DFT results

* TaNb2C3 in R32, #155: PET-MAD-S 1.6 (machine-learned potential) volume 11.6 Å³ per atom
* HgTe in F-43m, #216: GGA-PBE volume 36.7 Å³ per atom [measured: volume = 33.85 Å³/atom (diffraction)]
* SrRu2As2 in I4/mmm, #139: r²SCAN volume 19.9 Å³ per atom
* CaCd2As2 in P-3m1, #164: PET-MAD-S 1.6 (machine-learned potential) volume 24.2 Å³ per atom [measured: volume = 23.99 Å³/atom (diffraction)]
* AlSb in F-43m: LDA volume 28.4 Å³ per atom [measured: volume = 28.86 Å³/atom (diffraction)]
* AlGa2B3N6 in Cm, #8: GGA-PBEsol volume 8.4 Å³ per atom
* B2 TaW: rev-vdW-DF2 volume 16.8 Å³ per atom
* La4HfTi3O14 in R-3m, #166: GGA-PBEsol volume 13.0 Å³ per atom
* ordered Hf0.5Zr0.5O2 in P21/m, #11: GGA-PBE volume 11.4 Å³ per atom
* CoFe in P-6m2: MEAM (force field) (remark: not the ground state) volume 11.4 Å³ per atom [measured: CoFe (Pm-3m): volume = 11.66 Å³/atom (diffraction)]
* AlGa3F12 in Im-3m: PET-MAD-S 1.6 (machine-learned potential) volume 12.9 Å³ per atom
* AlIn2GaN4 in Cm, #8: LDA volume 12.9 Å³ per atom
* TlBiTe2 in R-3m, #166: GGA-PBE volume 36.3 Å³ per atom
* MgBe3O4 in P3m1: GGA-PBE volume 8.3 Å³ per atom
* NbP in I41md, #109: PET-OMat-S (machine-learned potential) volume 16.2 Å³ per atom
* YTaO4 in Cmmm: AM05 volume 13.2 Å³ per atom [measured: YTaO4 (P2/c): volume = 12.22 Å³/atom (diffraction)]